RuMoN2 (R-3m) by PET-OMat-S (machine-learned potential) -> average volume per atom 9.8 Å3/atom
TiHfSr2O6 (Pmm2), uniaxially strained by +1.5% along [100] by GGA-PBEsol -> average volume per atom 13.0 Å3/atom
NiCoHfSi2 (P42/mmc) by MACE-MPA-0 (machine-learned potential) -> average volume per atom 13.6 Å3/atom
GeO2 (Ima2) by PET-OMAD-S+D3(BJ) (machine-learned potential) -> average volume per atom 18.5 Å3/atom [observed: GeO2 (P42/mnm): volume 9.22 Å³/atom (diffraction)]
MgGeSb2 (Pna21), -1% (001) biaxial strain by PET-OMat-S+D3(BJ) (machine-learned potential) -> average volume per atom 30.8 Å3/atom
RuHfPb2O6 (I4mm) by GGA-PBEsol -> average volume per atom 13.1 Å3/atom
AgGdGe (P-62m), +0.8% (0001) biaxial strain by PET-OMat-S (machine-learned potential) -> average volume per atom 21.7 Å3/atom [observed: unstrained AgGdGe (P-62m): volume 20.92 Å³/atom (diffraction)]
PbZrSi2O8 (Pmmm), P = 7.5 GPa by PET-OMAD-S (machine-learned potential) -> average volume per atom 10.5 Å3/atom
Ag by LDA -> average volume per atom 16.1 Å3/atom [observed: volume 16.87 Å³/atom (diffraction)]
Ti2YCsO6 (P4/mmm), P = 7.5 GPa by MACE-MPA-0 (machine-learned potential) -> average volume per atom 12.0 Å3/atom
InAgPBr (I212121), P = 2 GPa by GGA-PBEsol -> average volume per atom 26.3 Å3/atom
4H-SiC by LDA -> average volume per atom 10.2 Å3/atom [observed: SiC (R3m): volume 10.33 Å³/atom (diffraction)]
B2 FeCo (Pm-3m) by MACE-MPA-0 (machine-learned potential) -> average volume per atom 11.7 Å3/atom [observed: volume 11.66 Å³/atom (diffraction)]
Al4P2AsSb (Pmm2), P = 8 GPa by LDA -> average volume per atom 20.6 Å3/atom
GeSc2Se2Te2 (R3m) by LDA -> average volume per atom 26.4 Å3/atom
Mo4NbY (F-43m) by PET-OMat-S (machine-learned potential) -> average volume per atom 18.5 Å3/atom